First-principles data

[r2SCAN] chalcopyrite ZnSnSb2, substitutional Bi impurity at the Sb site (BiSb), 1 in 16 (remark: doubtful: the k-mesh, or the interpolation on it, may be too coarse): a = 6.382 Å, length of lattice vector c = 12.51 Å
[PBEsol] Li2Co3NbO8 [P63mc], substitutional Ni impurity at the Co site (NiCo), 1 in 6: a = 5.692 Å, length of lattice vector c = 9.286 Å, average of the 6 shortest interatomic distances from the doping site = 1.972 Å, relative change in volume per atom = 0.770 %
[r2SCAN] MgSeO4 [I-4], S substituting for Se, 1 in 8: a = 5.345 Å, length of lattice vector c = 7.698 Å, average of the 4 shortest interatomic distances from the doping site = 1.473 Å, relative change in volume per atom = -1.029 %
[r2SCAN] HfNb7Al2C6 [P3m1]: a = 3.153 Å, length of lattice vector c = 24.41 Å
[r2SCAN] wurtzite-stannite Cu2CdSiS4, substitutional Te impurity at the Si site (TeSi), 1 in 4: a = 7.648 Å, b-axis length = 6.510 Å, length of lattice vector c = 6.348 Å, average of the 4 shortest interatomic distances from the doping site = 2.565 Å, relative change in volume per atom = 3.314 %
[r2SCAN] Ba2Mg3Zn [R-3m], In substituting for Mg, 1 in 12: a = 6.389 Å, length of lattice vector c = 15.98 Å, average of the 6 shortest interatomic distances from the doping site = 3.194 Å, relative change in volume per atom = -0.974 %
[r2SCAN] β-HgS [F-43m], Cl substituting for S, 3.7% Cl: a = 5.951 Å, average of the 4 shortest interatomic distances from the doping site = 2.913 Å, relative change in volume per atom = 1.137 %
[r2SCAN] Ti2AlC MAX phase [P63/mmc], substitutional Li impurity at the Al site (LiAl), 1 in 8: a = 3.055 Å, length of lattice vector c = 13.81 Å, average of the 12 shortest interatomic distances from the doping site = 2.998 Å, relative change in volume per atom = 0.711 %
[r2SCAN] SrCuP [P-6m2], substitutional Rb impurity at the Sr site (RbSr), 1 in 8: a = 4.057 Å, length of lattice vector c = 4.440 Å, average of the 12 shortest interatomic distances from the doping site = 3.274 Å, relative change in volume per atom = 1.595 %
[r2SCAN+D3(BJ)] Pd2Te2SeS, substitutional Cl impurity at the Se site (ClSe) in a sheet, 1 in 4: a = 3.806 Å, vertical distance between the top and bottom atoms = 7.923 Å, average of the 3 shortest interatomic distances from the doping site = 2.651 Å, relative change in area per atom = -0.819 %
[r2SCAN] Zr3RuRh2 [P4/mmm]: a = 3.260 Å, length of lattice vector c = 9.894 Å
[r2SCAN] TaPdZn2 [P4/mmm]: a = 2.908 Å, length of lattice vector c = 7.019 Å
[r2SCAN] cubic NbC, substitutional N impurity at the C site (NC), 1 in 27: a = 4.480 Å, average of the 6 shortest interatomic distances from the doping site = 2.295 Å, relative change in volume per atom = -0.115 %
[r2SCAN] ordered Sn0.25Ge0.75O2 [Pmmm], substitutional P impurity at the O site (PO) (site 3 of 4), 1 in 32: a = 3.019 Å, b-axis length = 6.464 Å, length of lattice vector c = 6.423 Å, average of the 3 shortest interatomic distances from the doping site = 2.093 Å, relative change in volume per atom = 4.099 %
[r2SCAN] CdAl2SnO6 [R3], Na substituting for Cd, 1 in 7: a = 5.135 Å, length of lattice vector c = 13.44 Å, average of the 3 shortest interatomic distances from the doping site = 2.211 Å, relative change in volume per atom = -0.264 %
[PBEsol] Co3Pt2Al, (110) film, about 8 Å thick ({110} on the underlying tetragonal axes): a = 3.802 Å, b-axis length = 10.23 Å, average nearest-neighbor distance ⟨dNN⟩ = 2.457 Å, vertical distance between the top and bottom atoms = 6.216 Å
[PBEsol] Fe5Al3B2 [P4/mbm], substitutional O impurity at the B site (OB), 12.5% O: a = 8.594 Å, length of lattice vector c = 2.754 Å, average of the 6 shortest interatomic distances from the doping site = 1.942 Å, relative change in volume per atom = 0.200 %
[HSE06] theta-Al2O3, substitutional W impurity at the Al site (WAl) (4-fold site), 1 in 12: a = 11.40 Å, b-axis length = 2.925 Å, length of lattice vector c = 5.919 Å, relative change in volume per atom = 1.505 %
[r2SCAN+D3(BJ)] W2S3Se [P1], P substituting for S (site 2 of 3), 1 in 18: a = 5.564 Å, b-axis length = 6.422 Å, length of lattice vector c = 6.472 Å, average of the 3 shortest interatomic distances from the doping site = 2.422 Å, relative change in volume per atom = -0.865 %
[r2SCAN] NaAgF4 [I4/mcm]: a = 5.473 Å, length of lattice vector c = 10.42 Å; vs observed: a = 5.54, c = 10.56 Å (powder diffraction)
[PBEsol] Heusler Co2MnGa [Fm-3m], Ni substituting for Ga, 12.5% Ni: a = 5.626 Å, average of the 8 shortest interatomic distances from the doping site = 2.401 Å, relative change in volume per atom = -0.391 %
[r2SCAN] Ga7As4Sb3 [Cm]: a = 29.65 Å, b-axis length = 4.155 Å, length of lattice vector c = 5.853 Å
[r2SCAN] wurtzite GaP [P63mc], substitutional Br impurity at the P site (BrP), 1 in 18: a = 3.883 Å, length of lattice vector c = 6.336 Å, average of the 4 shortest interatomic distances from the doping site = 2.738 Å, relative change in volume per atom = 2.107 %
[r2SCAN] C15 NbCo2 [Fd-3m], Cr substituting for Co, 1 in 16: a = 6.691 Å, average of the 6 shortest interatomic distances from the doping site = 2.318 Å, relative change in volume per atom = 0.723 %
[r2SCAN] AgIn5Te8 [P-42m], Cl substituting for Te (next to 3 In), 1 in 16: a = 6.275 Å, length of lattice vector c = 12.76 Å, average of the 3 shortest interatomic distances from the doping site = 2.811 Å, relative change in volume per atom = -0.322 %
[r2SCAN] ordered TaW0.8Mo0.2 [P4/mmm]: a = 3.223 Å, length of lattice vector c = 16.12 Å, calculated density = 17.21 g/cm^3, average nearest-neighbor distance ⟨dNN⟩ = 2.789 Å, minimum nearest-neighbour distance = 2.786 Å
[r2SCAN] TiCo6P4 [P-6m2], substitutional Cl impurity at the P site (ClP) (6-fold site), 1 in 12: a = 6.457 Å, length of lattice vector c = 3.387 Å, average of the 6 shortest interatomic distances from the doping site = 2.433 Å, relative change in volume per atom = 1.554 %
[PBEsol] KNbO3 [P4mm], substitutional Br impurity at the O site (BrO) (next to 1 Nb), 1 in 18: a = 3.952 Å, length of lattice vector c = 4.379 Å, mean nearest-neighbor distance dNN of the dopant site = 2.643 Å, relative change in volume per atom = 6.741 %
[r2SCAN] Li2BaGeO4 [I-42m], substitutional Ga impurity at the Ge site (GaGe), 25% Ga: a = 5.377 Å, length of lattice vector c = 7.185 Å, average of the 4 shortest interatomic distances from the doping site = 1.850 Å, relative change in volume per atom = -0.072 %
[r2SCAN] Ba2LaRuO6 [P-1], Na substituting for Ba, 1 in 6 (remark: not the ground state): a = 5.974 Å, b-axis length = 5.995 Å, length of lattice vector c = 5.977 Å, average of the 12 shortest interatomic distances from the doping site = 3.041 Å, relative change in volume per atom = -1.429 %
[PBEsol] HfNiGe2 [P21/m] (remark: doubtful: the k-mesh, or the interpolation on it, may be too coarse): a = 3.579 Å, b-axis length = 4.118 Å
[r2SCAN] CdHg3Te4 [I-42m]: a = 6.572 Å, length of lattice vector c = 13.15 Å, calculated density = 7.160 g/cm^3, average nearest-neighbor distance ⟨dNN⟩ = 2.844 Å, mean Hg–neighbor distance (4 nearest neighbors) = 2.848 Å